Calculated properties

Formula  Symmetry  Functional  Result  measured
Ti3CrC4  Pm-3m  DFT (r2SCAN)  site magnetic moment (max.) 1.80 μ_B; magnetization 0.00 T; unsigned degree of spin polarisation at E_F 0.0 %; energy gain of the FM state over the most stable alternative spin configuration -181.9 meV per magnetic atom  -
K2NiF4-type SrLaCoO4  I4mm  DFT (r2SCAN)  site magnetic moment (max.) 1.78 μ_B; magnetization 0.26 T  -
Na2CrO4-type lithium cobalt(II) phosphate  -  r2SCANh  site magnetic moment (max.) 2.61 μ_B; magnetization 0.00 T; energy gain of the FM state over the most stable alternative spin configuration -5 meV per magnetic atom  LiCoPO4 (olivine, orthorhombic, Pnma): ordered moment 3.54 μB (single crystal, for Co, 2 K, single-crystal neutron diffraction), saturation moment per atom 0.5143 μB (along b, pulsed-field magnetization)
perovskite sodium trifluoromanganate  -  DFT (r2SCAN)  site magnetic moment (max.) 4.21 μ_B; magnetization 0.00 T; energy gain of the FM state over the most stable alternative spin configuration -37 meV per magnetic atom  -
LiCoAlF6  P312  r2SCAN+U  site magnetic moment (max.) 2.68 μ_B; magnetization 0.00 T; energy gain of the FM state over the most stable alternative spin configuration -1 meV per magnetic atom  -
ThMn2Ni2Cu  P6/mmm  DFT-PBE  site magnetic moment (max.) 2.93 μ_B; magnetization 0.87 T; unsigned degree of spin polarisation at E_F 39 %; energy gain of the FM state over the most stable alternative spin configuration 101 meV per magnetic atom  -
Ra4CuO5  Immm  r2SCAN+rVV10  site magnetic moment (max.) 0.40 μ_B; magnetization 0.00 T; energy gain of the FM state over the most stable alternative spin configuration -44 meV per magnetic atom  -
Tl2FeCl5  Cmcm  r2SCAN+U+rVV10  site magnetic moment (max.) 4.02 μ_B; magnetization 0.00 T; energy gain of the FM state over the most stable alternative spin configuration -71.7 meV per magnetic atom  -